First-principles data

Crystal & Space group & System & Method & Remark & Result & measured \\
\hline
HfZr5C6 & C2/m & - & DFT-LDA & - & density of states within about 0.4 eV of the Fermi level 0.165 states/eV per atom & - \\
orthorhombic Si$_{2}$CP$_{4}$ & Aea2 & +1.8% shear deformation between [010] and [100] & hybrid DFT (HSE06) & - & calculated band gap 0.51 eV & - \\
orthorhombic ordered Mg$_{0.5}$Cd$_{0.5}$Te & Amm2 & - & hybrid DFT (HSE06) & - & calculated smallest direct gap 2.182 eV; median energy of the optical transitions 5.567 eV & - \\
monoclinic HfAl$_{2}$F$_{8}$ & C2/m & biaxially strained by +1% in the (010) plane & hybrid DFT (HSE06) & - & calculated band gap 3.97 eV & - \\
tetragonal Mg$_{2}$GdLi & I4/mmm & constrained to the Mg$_{2}$GdAg lattice & WC & - & magnetic moment 0.00 μB/atom & - \\
CdS & P42/mnm & - & GAM & - & elastic constant C33 82.08 GPa; elastic constant C44 14.02 GPa; Poisson's ratio (Hill average) 0.352 & CdS (P63mc): Poisson's ratio = 0.364 (isotropic average of measured elastic constants) \\
trigonal Zr$_{2}$TiS$_{6}$ & P$\bar{3}$1m & - & hybrid DFT (HSE06) & - & calculated smallest direct gap 1.901 eV & - \\
trigonal Co$_{3}$Pt$_{2}$ & P$\bar{3}$m1 & - & rSCAN & - & density of states within about 0.2 eV of the Fermi level 0.884 states/eV per atom; spin polarisation near the Fermi level -41.27 %; largest spin moment on one atom 2.012 μB & - \\
monoclinic MgNi$_{2}$O$_{3}$ & C2/m & - & hybrid DFT (HSE06) & - & density 5.708 g/cm³; mean distance to the nearest neighbour 2.091 Å; lattice constant a 5.139 Å; lattice constant b 8.902 Å; lattice constant c 5.120 Å; β of the conventional cell 109.6 ° & - \\
monoclinic Pb$_{3}$S$_{2}$Te & C2/m & Immm ordering & hybrid DFT (HSE06) & - & volume 29.3 Å³/atom & - \\
hexagonal YRu$_{3}$AlSn & P6$_{3}$/mmc & biaxially strained by +3.6% in the (0001) plane & DFT (PBEsol) & - & volume 18.7 Å³/atom & - \\
cubic Na$_{3}$CaYTe$_{4}$ & P$\bar{4}$3m & - & DFT (PBEsol) & without LO-TO splitting & highest zone-center phonon 223 cm-1 & - \\
trigonal PbMn$_{2}$Cl$_{6}$ & P$\bar{3}$1m & uniaxial strain ∥ [0001]: +2% & PET-OMat-S (machine-learned potential) & - & volume 26.5 Å³/atom & - \\
hexagonal TaAg$_{3}$Al$_{2}$ & P6$_{3}$/mmc & - & SOGGA11 & - & formation energy 0.07 eV/atom & - \\
monoclinic AsSb$_{5}$ & Cm & - & r2SCAN+D3(BJ) & - & lattice constant a 12.10 Å; lattice constant b 4.110 Å; lattice constant c 8.735 Å; density 5.991 g/cm³; mean distance to the nearest neighbour 2.772 Å; β of the conventional cell 119.2 ° & - \\
LiYTi2O6 & R3 & - & HSE06+BSE & - & binding energy of the lowest direct exciton 0.679 eV; energy of the lowest bright exciton 4.285 eV; refractive index at 589 nm with excitons 2.412 & - \\
tetragonal Cs$_{4}$RbAuO$_{2}$S & P4/mmm & - & DFT (r2SCAN) & doubtful & hole mass (harmonic mean over directions) 1.790 m_e & - \\
cubic Nb$_{3}$Sn & - & uniaxial strain ∥ [001]: +2.4% & hybrid DFT (HSE06) & - & calculated band gap 0.00 eV & unstrained Nb3Sn (A15, Pm-3n): band gap = 0 eV (a metal, no gap) \\
orthorhombic SrCd$_{2}$Hg$_{6}$ & Immm & - & DFT (r2SCAN) & - & density of states within about 0.2 eV of the Fermi level 0.337 states/eV per atom & - \\
orthorhombic BaLa$_{2}$O$_{4}$ & Cmcm & uniaxial strain ∥ [100]: +1.5% & hybrid DFT (HSE06) & - & calculated smallest direct gap 3.939 eV & - \\
Rb2SnPbAsBi & Cm & - & PET-OMat-S (machine-learned potential) & - & volume 39.6 Å³/atom & - \\
cubic TaAg & Pm$\bar{3}$m & - & DFT-LDA & - & volume 16.8 Å³/atom & - \\
trigonal CsRbPtC$_{2}$ & P3m1 & - & HISS+SOC & - & bulk modulus 38 GPa & - \\
orthorhombic FeCo$_{7}$ & Cmmm & - & DFT (PBEsol) & - & volume 10.5 Å³/atom & - \\